Simulation summary

Q: What does HSE06 give for CsFeSb (space group P4/nmm, tetragonal)?
A: The computed bandgap energy is 0.0 eV.

Q: What does HSE06 give for Cd5Zn2Se2Te5 (space group R3m, rhombohedral) (uniaxial [0001] strain of +2.4%, laterally clamped)?
A: The computed bandgap energy is 0.9 eV.

Q: What does LDA give for SrAuAs (space group P-6m2, hexagonal) (+2.4% biaxial strain in (0001), no Poisson relaxation)?
A: The computed bandgap energy is 0.0 eV.

Task: estimate the HISS result for C14H14N4O4 (space group P-1, triclinic).
Answer: computed bandgap energy 3.8 eV

Task: estimate the PBEsol result for Sr3TiAl2O9 (space group P-3m1) (+3% uniaxial strain along [0001], other dimensions held).
Answer: computed bandgap energy 0.0 eV

Task: estimate the HSE06 result for ScInS2 (space group P-3m1, trigonal) (remark: doubtful).
Answer: computed bandgap energy 0.3 eV

Q: What does HSEsol give for HgSnS (space group P3m1, trigonal)?
A: The computed bandgap energy is 0.3 eV.

Task: estimate the HSE12 result for delta-Al3Ni2 (space group P-3m1, trigonal) ([1-100]–[0001] shear strain: +0.75%).
Answer: computed bandgap energy 0.0 eV

Q: What does AM05 give for Ge2Sn4Se5Te (space group P3m1, trigonal) ([1-100]–[11-20] shear strain: +1.5%)?
A: The computed bandgap energy is 0.3 eV.

Q: What does GAM give for SbB2NAs2 (space group Imm2, orthorhombic)?
A: The computed bandgap energy is 0.0 eV.

Task: estimate the SCAN result for Cd3SnS3Te (space group Amm2, orthorhombic) (lattice fixed to that of Pb3SnS3Te).
Answer: computed bandgap energy 0.2 eV

Q: What does HSE03 give for NbW2Mo8 (space group C2/m, monoclinic) (-2.4% biaxial strain in (010), no Poisson relaxation)?
A: The computed bandgap energy is 0.0 eV.

In the lab, unstrained BaTiO3 (Pm-3m) shows a band gap of 3.41 eV (thermal gap from high-temperature equilibrium conductivity (above 600 C), conductivity minimum vs PO2).
Q: What does r²SCAN+SOC give for cubic BaTiO3 (space group Pm-3m, cubic) ((001) biaxial strain, ε = -2.4%)?
A: The computed bandgap energy is 2.2 eV.

Task: estimate the MS-B86bl result for BaNdV2O5 (space group P4/mmm, tetragonal).
Answer: computed bandgap energy 0.0 eV

Q: What does LAK give for Mg3Pt3Ga2 (space group Immm, orthorhombic)?
A: The computed bandgap energy is 0.0 eV.

Measurements on MoP (P-6m2) find a band gap of 0 eV (a metal, no gap).
Task: estimate the HSE06 result for MoP (space group P63/mmc).
Answer: computed bandgap energy 0.0 eV

Q: What does HSE06 give for PdNi4Cu4In3 (space group P3m1, trigonal) (under 9 GPa)?
A: The computed bandgap energy is 0.0 eV.

Task: estimate the PBEsol result for Al4NbC5 (space group I4/m, tetragonal) (lattice fixed to that of Hf4NbC5).
Answer: computed bandgap energy 0.0 eV

Measurements on InGaS3 (P61) find a band gap of 2.73 eV (imaging spectroscopic ellipsometry).
Q: What does HSE06 give for InGaS3 (space group P61, hexagonal)?
A: The computed bandgap energy is 3.2 eV.

Task: estimate the r2SCAN result for TiAl3N4 (space group Pm-3m, cubic) (lattice fixed to that of Al3InN4).
Answer: computed bandgap energy 0.0 eV

Task: estimate the LDA result for C6H16Cu2N2O12 (space group P-1, triclinic) (under 1 GPa).
Answer: computed bandgap energy 0.5 eV

Q: What does HSE06 give for CaMgO4 (space group P21/c) (P-1 order with 67% unlike pairs)?
A: The computed bandgap energy is 5.9 eV.

Task: estimate the HSE06 result for H4MnO2Cl2 (space group C2/m, monoclinic) (uniaxial [001] strain of +3%, laterally clamped) (remark: not the ground state).
Answer: computed bandgap energy 5.0 eV

Task: estimate the HSE06 result for RbInTe (space group Cmcm) (on the lattice of KInTe).
Answer: computed bandgap energy 0.4 eV